{"formula": "HgS(100) surface", "sg": "Pmmn", "case": "8.4 Å slab", "xc": "PET-OMat-S (machine-learned potential)", "E_surf [J/m²]": 0.14}
{"formula": "Ca2ScAgTe4", "sg": "P2/m", "xc": "optB88-vdW", "ΔEf [eV per atom]": -1.24}
{"formula": "Ga2PSb", "sg": "P3m1", "case": "(11-20) surface, 8.1 Å film", "xc": "PET-OMat-S (machine-learned potential)", "E_surf [J/m²]": 0.35}
{"formula": "CeS2", "sg": "P4/nmm", "xc": "DFT (r2SCAN)", "average volume per atom [Å3/atom]": 21.3, "experiment": "CeS2 (Pnma): volume 22.42 Å³/atom (diffraction)"}
{"formula": "IrCo5Nb2", "sg": "I4/mmm", "xc": "r²SCAN+rVV10", "D(E) averaged from about 0.4 eV below to about 0.4 eV above EF [states/eV per atom]": 0.779, "E_mix (ref. NbIr3 and NbCo3, both Pm-3m) [meV per atom]": 15.33}
{"formula": "MnPdLaGe2", "sg": "I-4m2", "case": "point defect Pd_La×, supercell of 25 atoms", "xc": "DFT (r2SCAN)", "D(E) averaged from about 0.4 eV below to about 0.4 eV above EF [states/eV per atom]": 0.416, "spin polarisation near the Fermi level [%]": 11.61, "total spin magnetic moment of the cell [μB]": 19.77, "maximum spin magnetic moment on a single atom [μB]": 3.977}
{"formula": "MgO2", "sg": "Pa-3", "xc": "hybrid DFT (HSE06)", "unit-cell edge length a [Å]": 4.834, "crystal density [g cm⁻³]": 3.312, "avg. NN distance rNN [Å]": 1.667, "smallest interatomic separation [Å]": 1.460, "experiment": "density 3.3 g/cm³; MgO2 (Pa-3): a = 4.839 Å (nanostructure, powder XRD matched to a JCPDF card)"}
{"formula": "In2MgAs2", "case": "(10-10) slab, thickness ≈ 10 Å, indices referred to the ordered cell, Ga substituted for the outermost In", "xc": "WC", "work function Φ [eV]": 5.07}
{"formula": "Cs2PaF7", "sg": "C2/c", "case": "neutral H interstitial, 40-atom cell, from the pure elements", "xc": "DFT (r2SCAN)", "remark": "doubtful: it includes the strain energy of another functional's geometry", "E_form [eV]": 2.61}
{"formula": "SnRh2Ca2SiN2", "sg": "P21/m", "xc": "DFT (PBEsol)", "D(E) averaged from about 0.4 eV below to about 0.4 eV above EF [states/eV per atom]": 0.247, "highest Gamma-point phonon wavenumber of the calculated cell [cm-1]": 895.8}
{"formula": "CaCr2B6", "sg": "Immm", "case": "neutral Cr vacancy, 27-atom cell", "xc": "r²SCAN+rVV10", "D(E) averaged from about 0.4 eV below to about 0.4 eV above EF [states/eV per atom]": 0.330}
{"formula": "Ni6PtCu3Co4", "sg": "P1", "xc": "MACE-MPA-0 (machine-learned potential)", "ΔEf [eV per atom]": 0.03}
{"formula": "Pd2RuTa", "sg": "P4/mmm", "case": "point defect Mn_Ru, 1 out of 8", "xc": "DFT (PBEsol)", "D(E) averaged from about 0.4 eV below to about 0.4 eV above EF [states/eV per atom]": 0.611, "spin polarisation near the Fermi level [%]": -8.63, "total spin magnetic moment of the cell [μB]": 3.53, "maximum spin magnetic moment on a single atom [μB]": 2.993}
{"formula": "Ca2NH", "sg": "R-3m", "case": "(11-20) surface, 7.1 Å film", "xc": "DFT (PBEsol)", "IP [eV]": 2.87}
{"formula": "Ta2Hf2C3N", "sg": "Pmmm", "case": "point defect v_C× (next to 4 Hf and 2 Ta), pure-element reservoirs, 32-atom supercell", "xc": "mBEEF", "remark": "doubtful: it includes the strain energy of another functional's geometry", "E_form [eV]": 1.64}
{"formula": "V2NbC2", "sg": "R-3m", "xc": "vdW-DF2", "D(E) averaged from about 0.2 eV below to about 0.2 eV above EF [states/eV per atom]": 0.526}
{"formula": "CdNa2SiSe4", "sg": "I-42m", "xc": "DFT (r2SCAN)", "average volume per atom [Å3/atom]": 24.0}
{"formula": "FeNb3Zr2", "sg": "R-3m", "xc": "DFT (PBEsol)", "incompressibility [GPa]": 161}
{"formula": "SrBaNaO6I", "sg": "F-43m", "xc": "MACE-MPA-0 (machine-learned potential)", "average volume per atom [Å3/atom]": 14.5}
{"formula": "InAl2AsSb2", "sg": "Imm2", "xc": "DFT (PBEsol)", "mh* (harmonic average over directions) [mₑ]": 0.130, "G_VRH [GPa]": 28.77, "isotropic Young's modulus in the Voigt–Reuss–Hill (VRH) scheme [GPa]": 73.57, "ν_VRH": 0.279, "empirically estimated Vickers hardness [GPa]": 4.344}
{"formula": "AlBaLiF6", "sg": "P312", "xc": "hybrid DFT (HSE06)", "calculated largest gap near EF [eV]": 9.287, "calculated HOMO-LUMO gap [eV]": 9.287}
{"formula": "AlIrMo", "case": "(001) slab, ~11 Å thick ({10-10} of the parent hexagonal lattice), outermost Al replaced by Ru", "xc": "hybrid DFT (HSE06)", "D(E) averaged from about 0.2 eV below to about 0.2 eV above EF [states/eV per atom]": 0.463, "spin polarisation near the Fermi level [%]": 0.86, "maximum spin magnetic moment on a single atom [μB]": 2.029}
{"formula": "NiCuSrF6", "sg": "C2", "xc": "HLE16", "net magnetization [Bohr magnetons per atom]": 0.33}
{"formula": "MnLiF4", "sg": "P21/c", "xc": "DFT (r2SCAN)", "maximum spin magnetic moment on a single atom [μB]": 3.427}